Task: estimate the DFT (r2SCAN) result for the (001) surface of HfSi2 in Fddd.
Answer: surface energy σ 1.93 J/m²

Task: estimate the optB86b-vdW result for PbS2O6F2 in P-3.
Answer: formation energy from the elements -1.55 eV/atom

Task: estimate the r²SCAN+rVV10 result for LaMg2Pd in Cmcm.
Answer: calculated density 5.19 g/cc, E_hull (compound itself excluded from the hull) -26 meV/atom, atomisation energy per atom 3.59 eV/atom and density of states at the Fermi level 0.52 per eV per atom

Q: What does HSE06+D3 give for AlAsO3 in R-3?
A: The formation energy from the elements is -2.21 eV/atom.

Q: What does DFT (r2SCAN) give for TmCuS2 in P3m1?
A: The formation energy from the elements is -1.61 eV/atom.

Task: estimate the DFT (r2SCAN) result for TiNb4Si3 in I4/mcm.
Answer: formation energy from the elements -0.80 eV/atom

Task: estimate the r²SCAN+rVV10 result for CaAuBi in P4/nmm.
Answer: atomic volume 26.6 Å³/atom
In the lab, CaAuBi (F-43m) shows a volume of 26.80 Å³/atom (diffraction).

Task: estimate the r²SCAN+rVV10 result for SbO(AsO4) in C2/c.
Answer: electron DOS mass 0.44 m0, effective electron mass m_n* in the direction of lowest mass 0.41 m0, effective electron mass m_n* in the direction of largest mass 0.49 m0, interband spacing to the next-higher band at the electron band edge 2.44 eV, hole DOS mass 5.52 m0 and effective hole mass m_h* along the direction of smallest mass 2.40 m0

Q: What does DFT (r2SCAN) give for OsN2 in Pnnm?
A: The magnetic moment per atom is 0.00 μB/atom.

Q: What does r²SCAN, with faces that a learned potential relaxed and DFT didn't give for Nd2O2Te in I4/mmm?
A: The 5 nm particle formation energy from slabs optimized with a machine learning potential rather than DFT is -3.027 eV/atom.

Q: What does DFT (r2SCAN) give for rock-salt AgF in Fm-3m?
A: The magnetic moment per atom is 0.00 μB/atom.

Task: estimate the DFT (PBE) result for the (111) surface of VCo in P4/mmm (no spin).
Answer: surface energy σ 2.79 J/m²

Q: What does hybrid DFT (HSE06) give for HgCrO4 in Cmcm?
A: The theoretical lowest direct bandgap is 2.70 eV.

Task: estimate the DFT (r2SCAN) result for AlN: AlN with 3 H added, in charge state +1, structure a70455.
Answer: ΔE vs. initial structure -0.18 eV

Task: estimate the DFT (LDA) result for CuTa2PS2 in P63mc.
Answer: formation energy from the elements -0.95 eV/atom

Task: estimate the DFT (r2SCAN) result for a (210) slab of ZrP2 in Pnma.
Answer: electron work function 4.12 eV